DFT results

formula	symmetry	case	method	remark	result	expt.
L12 Ni$_{3}$Sn	Pm$\bar{3}$m, #221	-	GGA-PBEsol	-	volume 12.4 Å³ per atom	volume 13.03 Å³/atom (diffraction)
Ca$_{2}$BiAsO$_{6}$	Cmc2$_{1}$, #36	-	OFR2	-	volume 14.5 Å³ per atom	volume 14.75 Å³/atom (diffraction)
Pd12Zn3Bi	P4/mmm	neutral Bi-on-Pd antisite (site 3 of 5), 32-atom cell	MGGAC	-	density of states within about 0.4 eV of the Fermi level 0.587 states/eV per atom	-
CuHg$_{2}$GaS$_{4}$	I$\bar{4}$2m, #121	-	r²SCAN	-	energy of formation -0.44 eV per atom	-
Ta$_{7}$NbN$_{4}$	P3m1, #156	neutral tantalum vacancy (VTa) (site 2 of 7), 48-site supercell, all Δμ = 0 relative to the elemental phases	MACE-MPA-0 (machine-learned potential)	-	defect formation energy 2.75 eV	-
La$_{2}$GaSi$_{5}$	Amm2, #38	-	HSE12s	-	volume 20.0 Å³ per atom	-
SrBeAsH	P3m1, #156	-	PBE0	-	theoretical widest gap near the Fermi level 2.834 eV; theoretical gap between filled and empty levels 2.834 eV	-
MgTaRuIr	F$\bar{4}$3m, #216	neutral iridium-on-ruthenium antisite (IrRu), 32 atoms per supercell	r²SCAN	-	mean outward shift of the defect site's first shell of neighbours 0.012 Å; largest shift of a host atom 0.016 Å	-
Sc$_{2}$C (discandium carbide)	P$\bar{3}$m1, #164	substitutional lead impurity at the scandium site (PbSc), 1 out of 18	PET-MAD-S 1.6 (machine-learned potential)	-	substitution energy 1.37 eV	-
S1 Se1 Te1 Zn3	Pm, #6	point defect V(S)[0] (site 2 of 2), 24-atom cell	HSE06	-	mean outward shift of the defect site's first shell of neighbours -0.095 Å; largest shift of a host atom 0.743 Å	-
BaMgAsF	P4/nmm, #129	(100) face, t$_{film}$ = 6.5 Å	HSE06	-	theoretical band gap 1.48 eV	-
TiSnS$_{3}$Se	P3m1, #156	-	rev-vdW-DF2	-	energy of formation -0.89 eV per atom	-
Ag$_{4}$Al$_{7}$	P1, #1	-	GGA-PBEsol	-	density of states within about 0.4 eV of the Fermi level 0.308 states/eV per atom	-
tetradymite-type Bi$_{2}$Se$_{2}$Te	-	substitutional lutetium impurity at the bismuth site (LuBi), x_Lu = 12.5%	r²SCAN+D4	-	theoretical widest gap near the Fermi level 1.278 eV; theoretical gap between filled and empty levels 1.278 eV	undoped Bi2Se2Te (alloy, R-3m): band gap 0.25 eV (ARPES at 10-80 K)
Ba$_{2}$Pt$_{3}$	C2/c, #15	neutral platinum vacancy (VPt) (site 1 of 2), 30 atoms per supercell	HSE06	-	density of states within about 0.4 eV of the Fermi level 0.252 states/eV per atom	-
Ga$_{2}$AlSb$_{3}$	P6$_{3}$mc, #186	-	vdW-DF3-opt2	-	theoretical gap between filled and empty levels 0.054 eV	-
YCoGa	P$\bar{6}$2m, #189	(10$\bar{1}$0) face, t$_{film}$ = 6.0 Å	r²SCAN	-	density of states within about 0.2 eV of the Fermi level 0.621 states/eV per atom	-
Ba4Cu3O6Se	Im-3m	-	HISS+SOC	-	density of states within about 0.4 eV of the Fermi level 0.130 states/eV per atom	-
CoCu$_{2}$Al$_{4}$	C2/m, #12	(001) face, t$_{film}$ = 8.0 Å	BEEF-vdW	-	work function 4.18 eV	-
ZrAg$_{2}$In	Fm$\bar{3}$m, #225	(110) face, t$_{film}$ = 4.7 Å	LDA	doubtful: it includes the strain energy of another functional's geometry	surface energy 1.34 J/m²	-
HfTaSe	P4/nmm, #129	substitutional niobium impurity at the tantalum site (NbTa), 1 out of 8	r²SCAN+D3(BJ)	-	density of states within about 0.4 eV of the Fermi level 0.524 states/eV per atom	-
MnPd$_{10}$	C2/m, #12	-	PET-OMat-S (machine-learned potential)	-	volume 15.2 Å³ per atom	-
PdSiS$_{2}$Se	C2/m, #12	substitutional bismuth impurity at the selenium site (BiSe), 1 out of 6	r²SCAN	-	net spin moment of the cell 1 μB; largest spin moment on one atom 0.192 μB	-
Ti3Ga	Pm-3m	(111) surface, 13.7 Å film	LDA	-	density of states within about 0.2 eV of the Fermi level 1.371 states/eV per atom	-
FeAl6Ge2	P-62m	-	PBEsol+DMFT	-	largest lasting moment of a d shell in the paramagnet 0.172 μB; largest instantaneous moment of a d shell 1.604 μB; mass enhancement of the quasiparticles 1.122	-
In$_{2}$AlSb$_{3}$	Imm2, #44	(010) face, t$_{film}$ = 13.5 Å	r²SCAN	-	surface energy 0.46 J/m²	-
α-V2O5	Pmmn	(100) surface, 7.1 Å film	vdW-DF3-opt2	-	ionization potential 7.86 eV	-
CoNiAu2Sn8	I4/mmm	-	r²SCAN	-	volume 22.4 Å³ per atom	-
CeNi$_{4}$B	P6/mmm, #191	neutral boron vacancy (VB), 36-site supercell, all Δμ = 0 relative to the elemental phases	r²SCAN+rVV10	doubtful: it includes the strain energy of another functional's geometry	defect formation energy 1.17 eV	-
Pb5SSe3Te	Cm	neutral Pb vacancy (next to 2 S, 3 Se and 1 Te), 30-atom cell, from the pure elements	r²SCAN	doubtful	defect formation energy 2.14 eV	-
TaGe2	P6222	(0001) surface, 6.7 Å film	r²SCAN	-	work function 4.40 eV	-
ScVO4	Cmcm	-	GGA-PBEsol	-	theoretical widest gap near the Fermi level 3.019 eV; theoretical gap between filled and empty levels 3.019 eV	ScVO4 (I41/amd): optical gap 3.49 eV (77 K, lowest band of the luminescence excitation spectrum)